{"compound": "Mn4Al3Ga9", "space_group": "P2/m", "method": "DFT (PBEsol)", "crystal density [g/cm^3]": 6.074, "⟨dNN⟩ [Å]": 2.398, "length of lattice vector a [Å]": 6.163, "lattice parameter b [Å]": 6.638, "c-axis length [Å]": 6.202, "conventional unit cell angle β [degrees]": 90.04}
{"compound": "bismuth selenide iodide (BiSeI)", "space_group": "P21/m", "system": "2D sheet, 2 layers thick", "experiment": "BiSeI (Pnma): electron affinity 4.1 eV (film, UPS ionisation energy minus the measured optical gap)", "method": "LAK", "electron affinity χ [eV]": 4.31}
{"compound": "CuAl5", "space_group": "P-3m1", "method": "DFT (PBEsol)", "DOS within ~0.4 eV of EF [states/eV per atom]": 0.397}
{"compound": "Ba5Zn4Ga", "space_group": "P4/mmm", "system": "(1 1 0) slab, film thickness 8.5 Å", "method": "hybrid DFT (HSE06)", "calculated band gap [eV]": 0.00}
{"compound": "copper aluminium disulphide (CuAlS2)", "space_group": "P-4m2", "system": "Zn_{Cu} center, substitution level 1/16", "experiment": "undoped CuAlS2 (chalcopyrite): band gap 3.5 eV (approximate)", "method": "DFT (PBEsol)", "calculated widest band gap in the vicinity of the Fermi level [eV]": 1.387, "calculated gap between the highest occupied and lowest unoccupied levels [eV]": 0.000}
{"compound": "alpha-quartz silicon(IV) oxide", "space_group": "P3221", "system": "Na_{Si} center, substitution level 1/9", "experiment": "undoped SiO2 (α-quartz, P3121): band gap 8.9 eV", "method": "hybrid DFT (HSE06)", "calculated widest band gap in the vicinity of the Fermi level [eV]": 2.939, "calculated gap between the highest occupied and lowest unoccupied levels [eV]": 2.643, "total magnetic moment per cell [Bohr magnetons]": 1, "maximum atom-resolved spin moment [Bohr magnetons]": 0.412}
{"compound": "hcp metallic silver", "space_group": "P63/mmc", "system": "In_{Ag} center, substitution level 1/36", "method": "MACE-MPA-0 (machine-learned potential)", "ΔE_sub [eV]": -0.25}
{"compound": "Ta2WMo2Si3", "space_group": "C2/c", "system": "neutral Mo_{Si} center (next to 4 Mo, 2 Si and 4 Ta), calculated in a cell of 32 atoms", "method": "r2SCAN+D3(BJ)+SOC", "DOS within ~0.4 eV of EF [states/eV per atom]": 0.538}
{"compound": "NiSbTe", "space_group": "P213", "system": "(001) surface, 12.5 Å film", "method": "DFT (PBEsol)", "DOS within ~0.2 eV of EF [states/eV per atom]": 0.480}
{"compound": "GaAl5P4As2", "space_group": "P3m1", "system": "neutral Ga_{P} center (site 1 of 4), 36-atom simulation cell, with respect to the elemental phases", "method": "MACE-MPA-0+D3(BJ) (machine-learned potential)", "E_form [eV]": 2.51}
{"compound": "In3GaSe3S", "system": "Zn_{Ga} center in a sheet, substitution level 1/4", "method": "r2SCAN+rVV10", "ΔE_sub [eV]": 0.83}
{"compound": "ZrSnS2Se2", "space_group": "Pmn21", "system": "sheet, 2 layers", "method": "HSE06+D3(BJ)", "calculated band gap [eV]": 0.66}
{"compound": "Sc3Ni2Ga", "space_group": "P4/mmm", "system": "(1 1 0) slab, film thickness 6.7 Å", "method": "hybrid DFT (HSE06)", "DOS within ~0.2 eV of EF [states/eV per atom]": 0.497}
{"compound": "CoNi3GeSi3", "space_group": "R3", "system": "Sn_{Ge} center, substitution level 1/4", "method": "TM", "remark": "doubtful: it includes the strain energy of another functional's geometry", "ΔE_sub [eV]": 0.96}
{"compound": "RuPt4Pd", "space_group": "P4/mmm", "system": "(1 1 0) slab, film thickness 7.7 Å", "method": "DFT (r2SCAN)", "DOS within ~0.2 eV of EF [states/eV per atom]": 1.376}
{"compound": "Au2ZnAl2", "space_group": "Pmmn", "system": "(0 1 0) slab, film thickness 6.5 Å", "method": "DFT (r2SCAN)", "⟨dNN⟩ [Å]": 2.574, "film thickness measured between the outermost atomic centers [Å]": 4.949, "shortest interatomic distance d_min [Å]": 2.527}
{"compound": "SnSTe", "space_group": "R3m", "method": "DFT (r2SCAN)", "length of lattice vector a [Å]": 7.902, "c-axis length [Å]": 19.15}
{"compound": "AgCu4", "space_group": "C2/m", "system": "Mn_{Cu} center, substitution level 1/24", "method": "HISS", "DOS within ~0.4 eV of EF [states/eV per atom]": 0.206, "spin polarization around the Fermi energy [%]": -5.03, "total magnetic moment per cell [Bohr magnetons]": 4.641, "maximum atom-resolved spin moment [Bohr magnetons]": 4.481}
{"compound": "Fe2Pd6Ag", "system": "(001) slab, thickness ≈ 8 Å, indices referred to the ordered cell", "method": "rev-vdW-DF2", "net magnetization [μB/atom]": 0.96}
{"compound": "Ge6SSe3Te2", "space_group": "P3m1", "system": "neutral V_{Ge} center (site 6 of 6), 36-atom simulation cell, with respect to the elemental phases", "method": "DFT (r2SCAN)", "E_form [eV]": 0.26}
{"compound": "Mo3VS6Se2", "space_group": "Imm2", "method": "r2SCAN-L", "remark": "doubtful", "DOS within ~0.4 eV of EF [states/eV per atom]": 0.312}
{"compound": "Rb2PdF3Cl", "space_group": "Amm2", "method": "PET-MAD-S 1.6 (machine-learned potential)", "atomic volume [Å³/atom]": 22.2}
{"compound": "Fe7B3", "space_group": "P63mc", "system": "neutral V_{Fe} center (site 1 of 3), calculated in a cell of 40 atoms", "method": "DFT (r2SCAN)", "DOS within ~0.4 eV of EF [states/eV per atom]": 0.490, "spin polarization around the Fermi energy [%]": -32.77, "total magnetic moment per cell [Bohr magnetons]": 61.6, "maximum atom-resolved spin moment [Bohr magnetons]": 2.614}
{"compound": "La2TaN3O", "space_group": "Immm", "system": "neutral V_{N} center (next to 2 Ta), calculated in a cell of 35 atoms", "method": "DFT (r2SCAN)", "avg. 1NN radial relaxation around the defect (+ outward, − inward) [Å]": 0.060, "displacement d_max of the most displaced host atom [Å]": 0.203}
{"compound": "Fe3Co3Ni2", "space_group": "Fmmm", "method": "N12", "atomic volume [Å³/atom]": 10.7}
{"compound": "Bi3Se4", "space_group": "R-3m", "method": "optB88-vdW", "DOS within ~0.4 eV of EF [states/eV per atom]": 0.374}
{"compound": "Zr2TiCu", "space_group": "P4/mmm", "system": "(110) surface, 4.3 Å film", "method": "r2SCAN+D3(BJ)-ATM", "DOS within ~0.2 eV of EF [states/eV per atom]": 0.959}
{"compound": "VIr2", "space_group": "I41/amd", "system": "(1 0 1) slab, film thickness 3.7 Å", "method": "DFT (LDA)", "work function Φ [eV]": 4.65}
{"compound": "VWCr2", "space_group": "P4/mmm", "system": "Mo_{W} center, substitution level 1/8", "method": "hybrid DFT (HSE06)", "ΔE_sub [eV]": 0.08}
{"compound": "HgSe", "space_group": "Pmmn", "system": "(001) surface, 6.4 Å film", "experiment": "HgSe (F-43m): ionisation energy 5.8 eV (photoelectric threshold)", "method": "hybrid DFT (HSE06)", "ionization potential (IP) [eV]": 5.37}
{"compound": "diantimony tritelluride (Sb2Te3)", "space_group": "C2/m", "experiment": "Sb2Te3 (alpha, rhombohedral, R-3m): bulk modulus 36.1 GPa (powder, equation of state from earlier experiments)", "method": "rev-vdW-DF2", "incompressibility [GPa]": 35}
{"compound": "CuGa2PS2", "space_group": "I-4m2", "method": "hybrid DFT (HSE06)", "atomic volume [Å³/atom]": 19.5}